CrInRbSe3 (space group C2/m, #12) / r²SCAN+rVV10 / site magnetic moment (max.) 2.99 μB / μ_0M 0.00 T / energy of the lowest non-ferromagnetic order relative to the ferromagnetic state -3 meV per magnetic atom
BaCo2S3 (space group Cmcm, #63) / r2SCAN / site magnetic moment (max.) 2.01 μB / μ_0M 0.00 T / energy of the lowest non-ferromagnetic order relative to the ferromagnetic state -83 meV per magnetic atom
indium(I) iodide (space group Cmcm, #63) / DD-RSH-CAM with spin-orbit coupling / calculated smallest vertical gap relative to the band gap E_g, both from DD-RSH-CAM 0.19 eV
Lu4Os7Ge6 (space group Im-3m) / r2SCAN / site magnetic moment (max.) 0.21 μB / μ_0M 0.06 T / abs(P(E_F)) 13 % / energy of the lowest non-ferromagnetic order relative to the ferromagnetic state 1 meV per magnetic atom
Be2C4Zr3 (space group R-3m, #166) / r2SCAN / density ρ 5.66 g/cm^3 / decomposition energy (negative if stable) 50 meV per atom / atomisation energy per atom 6.84 eV per atom / DOS at E_F 0.11 per eV per atom
tugarinovite (molybdenum dioxide) / PBEsol / average volume per atom 10.8 A^3/atom [experimental value: volume 10.83 Å³/atom (diffraction)]
CdInLi2Rh (space group R-3m, #166), element: Rh / r2SCAN / average Rh 3d5/2 screening shift 0.39 eV
CdHg2Se4Tl2 (space group C2/m, #12) / r²SCAN+rVV10 / net magnetization 0.00 μB per atom
LiMnBO3 (space group P-6) / PBE / calculated E_gap 1.91 eV
lithium hydrosulfide (space group Ama2, #40) / G₀W₀@r²SCAN, before the exciton / calculated fundamental gap from G0W0 without electron–hole interaction 6.28 eV
F6O2RuV (space group P21, #4) / r²SCAN+U / energy of the lowest non-ferromagnetic order relative to the ferromagnetic state -188 meV per magnetic atom
InNaS2 (space group Fd-3m, #227) / PBE / net magnetization 0.00 μB per atom
Sn2(BF4)F3 (space group C2) / r²SCAN+rVV10 / density ρ 3.95 g/cm^3 / atomisation energy per atom 4.66 eV per atom
Cl11Cu2Mn2Na2 (space group P-1, #2) / r²SCAN+U / site magnetic moment (max.) 4.26 μB / μ_0M 0.21 T / abs(P(E_F)) 100 % / energy of the lowest non-ferromagnetic order relative to the ferromagnetic state -4 meV per magnetic atom
BaPtTe (space group P213, #198) / r²SCAN+rVV10 / net magnetization 0.00 μB per atom
O3-type sodium chromite / PBEsol / frontier d-band width W 1.40 eV / largest hopping integral in the frontier d bands 0.204 eV / on-site energy spread within the frontier d manifold 0.04 eV